Calculated properties

## ordered PbGe$_{0.25}$Sn$_{0.75}$ (#38), -2.4% (010) biaxial strain, out-of-plane dimension fixed
DFT-r2SCAN results
DOS near E$_F$ (about ±0.2 eV): 0.134 states/eV per atom
elastic strain energy: 12.19 meV atom⁻¹
average in-plane stress (σ$_{xx}$ + σ$_{yy}$)/2 (tensile > 0): -2.339 GPa

## ZrRuAl$_2$ (#216)
DFT-PBEsol results
formation energy from the elements: -0.5 eV/atom

## WMo$_2$ (#2), under biaxial strain of -1.5% in the (010) plane
DFT-PBEsol results
frequency of the lowest Γ-point optical mode (negative values denote imaginary frequencies): 125.9 cm^-1

## bcc SF6 (Im-3m), at 8 GPa
HISS results
calculated energy gap: 11.1 eV

## ScZrBi (#139)
DFT-PBEsol results
compression modulus: 82 GPa

## ScAgSe$_2$ (#156)
DFT-HSE06 results
crystal density: 5.381 g/cm^3
avg. NN distance r$_{NN}$: 2.641 Å
unit cell dimension a: 3.955 Å
lattice constant c: 7.081 Å
mean first-shell distance at the Se site: 2.719 Å
expt.: ScAgSe2 (orthorhombic, AgErSe2 type, P212121): density = 5.33 g/cm³ (X-ray density)

## Ba2LaTaO6 (C2/m)
WC results
volume per atom: 16 Å^3/atom

## Mg$_2$CdZnTe$_4$ (#25)
B1WC results
calculated energy gap: 2.3 eV

## YAu$_4$ (#139)
DFT-PBEsol results
DOS near E$_F$ (about ±0.2 eV): 0.405 states/eV per atom

## 2H-elemental silicon
DFT-r2SCAN results
frequency of the lowest Γ-point optical mode (negative values denote imaginary frequencies): 110.0 cm^-1
isotropic average of the lattice thermal conductivity tensor at 300 K: 127.2 W/(m·K)
lattice contribution to the thermal conductivity normal to the c axis at 300 K: 132.5 W/(m·K)
κ$_L$,c(300 K): 116.8 W/(m·K)
isotopically pure lattice thermal conductivity κ$_{pure}$ at 300 K, averaged over x, y and z: 135.1 W/(m·K)
expt.: Si (Fd-3m): thermal conductivity = 156 W/(m K) (300 K, handbook value); Si (diamond cubic, Fd-3m): thermal conductivity = 150 W/(m K) (300 K); Si (diamond, Fd-3m): thermal conductivity = 1.57 W/(cm K), or 157 W/(m K)

## phi-AgIn$_2$ (#140), under biaxial strain of -3% in the (110) plane
HISS results
remark: without LO-TO splitting
highest Γ-point phonon frequency: 210 cm^-1

## La$_2$Lu$_2$PSbBi$_2$ (#10)
DFT-HSE06 results
volume per atom: 31 Å^3/atom

## Rb$_2$HfBr$_4$I$_2$ (#12), same cell size and shape as Rb$_2$TiBr$_4$I$_2$
DFT-PBEsol results
calculated smallest direct gap: 2.589 eV

## HfZrTa$_2$N$_2$ (#74)
DFT-r2SCAN results
crystal density: 12.78 g/cm^3
avg. NN distance r$_{NN}$: 2.149 Å
unit cell dimension a: 4.700 Å
b: 4.700 Å
lattice constant c: 15.52 Å
mean interatomic distance between zirconium and its 5 nearest neighbouring atoms: 2.323 Å

## Cu$_3$In (#139)
HSE12 results
calculated energy gap: 0.0 eV

## MoW3N2 (Pmm2)
LAK results
remark: doubtful: it includes the strain energy of another functional's geometry
mixing energy relative to Mo$_2$N and W$_2$N in the Pmmn structure: 5.291 meV atom⁻¹